Simulation summary

At the r²SCAN level, CaMgS2 (space group R-3m, no. 166) shows an atomic volume of 20 Å³ per atom. According to r2SCAN+U, NaNbMoO6 (space group Ima2, no. 46) has an atomic volume of 16 Å³ per atom. At the vdW-DF3-opt2 level, CsBiCl6 (space group R-3, no. 148) shows an atomic volume of 30 Å³ per atom. According to GGA-PBEsol, NaCaAlH6 (space group F-43m, no. 216) has an atomic volume of 10 Å³ per atom. According to r²SCAN, KCdZrF7 (space group Cmcm, no. 63) has an atomic volume of 16 Å³ per atom. According to r²SCAN, double perovskite K2NaAlH6 has an atomic volume of 13 Å³ per atom. According to r²SCAN, Ti2CN (space group R-3m, no. 166) has an atomic volume of 10 Å³ per atom. According to r²SCAN, spinel CaY2S4 has an atomic volume of 27 Å³ per atom. At the r2SCAN+rVV10 level, Cs2In3Br9 (space group P-3m1, no. 164) shows an atomic volume of 33 Å³ per atom. At the r2SCAN+rVV10 level, RbSb4O6I (space group P6/mmm) shows an atomic volume of 22 Å³ per atom. At the r²SCAN level, RbBe2F5 (space group P321, no. 150) shows an atomic volume of 14 Å³ per atom. Measurements on RbBe2F5 (P1) find a volume of 14.31 Å³/atom (diffraction). At the r2SCAN+rVV10 level, copper thiophosphate (space group P6_3mc, no. 186) shows an atomic volume of 17 Å³ per atom. In experiments on Cu3PS4 (Pmn21), the volume is 17.52 Å³/atom (diffraction). At the GGA-PBE level, Sc3Zr (space group I4/mmm, no. 139) shows an atomic volume of 24 Å³ per atom. According to r²SCAN, La2Ce2O7 (space group Fd-3m) has an atomic volume of 16 Å³ per atom. According to HSE06+D3, PtSbP (space group Pbca, no. 61) has an atomic volume of 18 Å³ per atom. According to r²SCAN, Pr5Pt3 (space group P6_3/mcm, no. 193) has an atomic volume of 27 Å³ per atom. At the r2SCAN+rVV10 level, B2 ScPd shows an atomic volume of 18 Å³ per atom. In experiments on ScPd (Pm-3m), the volume is 17.69 Å³/atom (diffraction). At the r²SCAN level, TiMoRu2P2 (space group P2_1/m, no. 11) shows an atomic volume of 14 Å³ per atom. At the r²SCAN level, Pr4MgNi (space group F-43m, no. 216) shows an atomic volume of 29 Å³ per atom. At the r²SCAN level, LiScTiO4 (space group P4_122, no. 91) shows an atomic volume of 11 Å³ per atom. According to HSE06+D3, gallium(II) sulfide (space group R3m, no. 160) has an atomic volume of 21 Å³ per atom. In the lab, GaS (P63/mmc) shows a volume of 21.57 Å³/atom (diffraction). At the r2SCAN+rVV10 level, GdHCl (space group R-3m) shows an atomic volume of 19 Å³ per atom. At the r²SCAN level, SrCaTi2O6 (space group Pmc2_1, no. 26) shows an atomic volume of 12 Å³ per atom. According to r2SCAN+rVV10, half-Heusler TiPtSn (space group F-43m) has an atomic volume of 20 Å³ per atom. Experimentally, it has a volume of 19.48 Å³/atom (diffraction).